Computed values

monoclinic CoZn₂Ta₂O₈ (space group C2/c) was studied in PBE+U, where its unit-cell edge length a equals 19.30 angstrom, its lattice constant b equals 5.937 angstrom, its lattice constant c equals 5.283 angstrom and its β angle of the conventional unit cell equals 90.10 degrees.
Within r2SCAN+D3(BJ), tetragonal HgBr (space group I4/mmm) (+2.25% shear strain between [110] and [001]) is found to have an average nearest-neighbor distance of 2.589 angstrom, a shortest Br–neighbor distance in the first coordination shell of 2.589 angstrom and a first-shell Br bond distance (max.) of 2.589 angstrom.
Within PBE, trigonal Al₃NP₂ (space group P3m1) (+1.5% biaxial strain in the (0001) plane) is found to have an ε_⊥ (normal to the (0001) plane) of -0.702 %.
orthorhombic SnGeHfSiO₈ (space group Imm2) was studied in PBEsol, where its volume per atom equals 10.5 A^3/atom.
As measured, TlS (I4/mcm) has a bulk modulus of 29 GPa (TlSe type (TlS I), polycrystal, 298 K, high-pressure X-ray diffraction). Within LDA, tetragonal TlS (space group I4/mcm) is found to have a bulk modulus of 37 GPa.
Within r2SCAN+rVV10, SiAs2CSe5 (space group P3m1) (remark: doubtful) is found to have a density of states within about 0.2 eV of the Fermi energy of 0.234 states/eV per atom.
Measurements on AlN (P63mc) find a volume of 10.43 Å³/atom (diffraction). wurtzite AlN (space group P63mc) was studied in PET-OMAD-S (machine-learned potential), where its volume per atom equals 10.5 A^3/atom.
Within SCAN, orthorhombic TiRuIr₂O₈ (space group Cmm2) (+1.6% uniaxial strain along [010], other dimensions held) is found to have a density of states within about 0.4 eV of the Fermi energy of 0.457 states/eV per atom.
Experimentally, unstrained ScTlS2 (P63/mmc) has a band gap of 1.51 eV (optical). Within LDA, hexagonal ScTlS₂ (space group P6₃/mmc) (+1.8% shear strain between [0001] and [1-100]) is found to have a computed band-gap energy of 0.78 eV.
Within r2SCAN, a 2D slab of ordered GaSe₀.₅S₀.₅ (+0.5% biaxial strain in its plane) (remark: doubtful) is found to have a harmonic average of the effective mass of holes over crystal directions of 2.628 m_0.
Within r2SCAN, trigonal In₂Ga₃AlSb₆ (space group P3m1) is found to have a D_calc of 5.326 g cm⁻³, an average nearest-neighbor distance of 2.694 angstrom, a unit-cell edge length a of 4.429 angstrom, a lattice constant c of 21.96 angstrom and a mean distance d_avg of the 4 nearest atoms from the Sb site of 2.724 angstrom.
orthorhombic Zn₃PAs (space group Pmm2) was studied in MACE-MPA-0 (machine-learned potential) (remark: without LO-TO splitting), where its highest optical phonon frequency at Γ equals 265 cm⁻¹.
Within PET-MAD-S 1.6 (machine-learned potential), rhombohedral MgPbZn₃S₅ (space group R3m) is found to have a formation enthalpy of -1.00 eV/atom.
Within LDA, NiAs-type SnCu (at 3 GPa) is found to have a computed band-gap energy of 0.00 eV.
Within GFN1-xTB (tight binding), trigonal HfSi₃C₄ (space group P3m1) (remark: without LO-TO splitting) is found to have a highest optical phonon frequency at Γ of 838 cm⁻¹.
Within PBE, orthorhombic Fe₃Co (space group Cmmm) (+3% uniaxial strain along [010]) is found to have a first-shell Fe bond distance (max.) of 2.503 angstrom and an average transverse strain of -0.708 %.
Within r2SCAN, hexagonal CuFe (space group P-6m2) (-3% biaxial strain in the (10-10) plane) is found to have a volume per atom of 11.4 A^3/atom.
Within HSE06@PBE, Na5LiF6 (space group C2/m) (-1.5% uniaxial strain along [100]) is found to have a computed minimum direct band gap of 8.506 eV.
hexagonal NaFeN (space group P6₃mc) (+1% biaxial strain in the (10-10) plane, other dimensions held) was studied in LDA, where its computed band-gap energy equals 0.25 eV.
Within LDA (VWN), SrCaAl2O6 (space group P4/mmm) (+0.75% uniaxial strain along [001]) is found to have a density of states within about 0.2 eV of the Fermi energy of 0.644 states/eV per atom.
Within vdW-DF-C09, rhombohedral ordered CdS₀.₈Se₀.₂ (space group R3m) (at 4 GPa) is found to have an effective mass of electrons of 0.11 m_0.
tetragonal Sr₂RuNbO₆ (space group I4/m) was studied in PBEsol, where its net spin moment equals 0.10 μB/atom.
tetragonal RhCoAl₂ (space group P4/mmm) was studied in SevenNet-0 (machine-learned potential), where its volume per atom equals 12.7 A^3/atom.
Within HSE06@PBE, monoclinic ordered CdSe₀.₇₅Te₀.₂₅ (space group Cm) (+3.38% shear strain between [010] and [100]) is found to have a computed minimum direct band gap of 1.031 eV.